Computed values

BaZrF6 in Fm-3m, with the lattice vectors of SrZrF6 / G0W0+BSE / binding energy of the first direct exciton: 3.695 eV / EX (lowest bright state): 8.077 eV / BSE refractive index at 589 nm: 1.434
MgZn2STeSe in C2 / DFT-LDA / volume per atom: 24.1 Å³ per atom
chalcopyrite CuBS2 / PET-OMAD-S (machine-learned potential) / heat of formation: -0.43 eV atom⁻¹
Ti6CN5 in P-3m1 / PET-OMat-S (machine-learned potential) / volume per atom: 9.7 Å³ per atom
LiTlS in P3m1 / GGA-PBEsol / volume per atom: 22.7 Å³ per atom
InGaBAs3 in Imm2 / HSE06 hybrid DFT (remark: doubtful: it includes the strain energy of another functional's geometry) / heat of formation: -0.07 eV atom⁻¹
Be2Zn3S3Se2 in R3m / r2SCAN+D3(BJ) / conduction-band effective mass: 0.22 mₑ
SiC in P3m1, -1.5% [11-20] uniaxial strain / HSE06 hybrid DFT / mean transverse normal strain: 0.215 %
Cd3SeC3 in P-6m2 / revTPSS / volume per atom: 16.6 Å³ per atom
PbS2 in Pa-3 / PET-OMAD-S (machine-learned potential) / volume per atom: 26.8 Å³ per atom
ordered ZrSe1.75S0.25 in Cm / rVV10 / computed Eg: 0.40 eV
Pd5SnP in P4/mmm / HSE06 hybrid DFT / computed Eg: 0.00 eV
MoSi2-type Ti2Pd in I4/mmm, biaxially strained by -3% in the (100) plane / GGA-PBEsol / volume per atom: 15.1 Å³ per atom; vs expt.: unstrained Ti2Pd (I4/mmm): volume = 16.00 Å³/atom (diffraction)
Mo2P3 in P-6m2 / PBEsol+DMFT / computed Eg: 0.00 eV
ordered Ba0.5Sr1.5MgSb0.5As1.5 in Cm / HSE06 hybrid DFT / harmonic mean of the directional hole effective masses: 0.416 mₑ / VRH shear modulus G: 23.89 GPa / polycrystalline Young's modulus (Hill): 59.48 GPa / maximum phonon frequency at Γ (simulation cell): 266.9 cm-1 / mixing enthalpy with respect to Cm BaSr3Mg2Sb4 and Cm BaSr3Mg2As4: 6.908 meV atom⁻¹ / Poisson's ratio (Voigt–Reuss–Hill average): 0.245
MgCdZnS3 in Cm / PET-OMAD-S (machine-learned potential) / VRH shear modulus G: 20.90 GPa / polycrystalline Young's modulus (Hill): 56.46 GPa / Poisson's ratio (Voigt–Reuss–Hill average): 0.351 / longitudinal sound velocity vl (polycrystalline): 4.925 km s⁻¹ / vt (polycrystal): 2.362 km s⁻¹ / θD from the mean sound velocity: 282.1 K
CaVO2 in R-3m / PBEsol+SOC (remark: not the ground state) / computed Eg: 0.00 eV
MoTa3Nb2C3 in P3m1 / WC (remark: doubtful) / DOS within ~0.2 eV of EF: 0.357 states/eV per atom
RuP4 in C2221 / LDA+U / volume per atom: 15.1 Å³ per atom; vs expt.: RuP4 (P-1): volume = 15.44 Å³/atom (diffraction)
hexagonal Pd2Ge in P-62m, biaxially strained by +3% in the (0001) plane / SOGGA11 / DOS within ~0.2 eV of EF: 0.261 states/eV per atom / energy relative to the unstrained structure: 9.696 meV atom⁻¹ / mean in-plane normal stress in the tension-positive convention: 2.481 GPa
LaCo2Ga2 in I4/mmm / r2SCAN meta-GGA / DOS within ~0.2 eV of EF: 0.467 states/eV per atom
TiVRu2 in P4/mmm / GGA-PBEsol / VRH shear modulus G: 107.3 GPa / polycrystalline Young's modulus (Hill): 282.4 GPa / maximum phonon frequency at Γ (simulation cell): 312.2 cm-1 / mixing enthalpy with respect to Pm-3m VRu and Pm-3m TiRu: 7.347 meV atom⁻¹ / Poisson's ratio (Voigt–Reuss–Hill average): 0.315 / longitudinal sound velocity vl (polycrystalline): 6.580 km s⁻¹
cubic MnZrF6, (001)-plane biaxial strain: +1%, cell clamped out of plane / HSE06 hybrid DFT / net spin moment: 0.62 μB/atom
Y3SnAs4 in Pm-3m / GGA-PBEsol / DOS within ~0.4 eV of EF: 0.271 states/eV per atom / VRH shear modulus G: 42.42 GPa / polycrystalline Young's modulus (Hill): 107.8 GPa / maximum phonon frequency at Γ (simulation cell): 201.4 cm-1 / mixing enthalpy with respect to Fm-3m SnAs and Fm-3m YAs: 81.99 meV atom⁻¹ / Poisson's ratio (Voigt–Reuss–Hill average): 0.271
SnAs in C2/m / rVV10 / volume per atom: 29.3 Å³ per atom
TlAlPAs in P3m1 / MACE-MPA-0 (machine-learned potential) / lowest zone-center optical phonon frequency (negative if imaginary): 28.45 cm-1
RbZnAs in P4/nmm, with the lattice vectors of KZnAs / HSE06 hybrid DFT / mean nearest-neighbor separation: 2.848 Å / average Rb-site bond length (9 nearest neighbors): 3.463 Å
CdSiN2 in I-42d / r2SCAN+D4 / volume per atom: 11.7 Å³ per atom
ZnN6 in P21/c, biaxially strained by +2% in the (001) plane / rVV10 / energy relative to the unstrained structure: 1.476 meV atom⁻¹ / mean in-plane normal stress in the tension-positive convention: 0.826 GPa
Ti2Si3C5 in P3m1, with the lattice vectors of W2Si3C5 / OFR2 / computed Eg: 0.51 eV
ordered Ga0.5Al0.5P0.5As0.5 in R3m, with the lattice vectors of InAlPAs / HSE06 hybrid DFT / computed smallest direct gap: 1.419 eV
InGaAl2N3As in Pm / HSE06 hybrid DFT / volume per atom: 14.3 Å³ per atom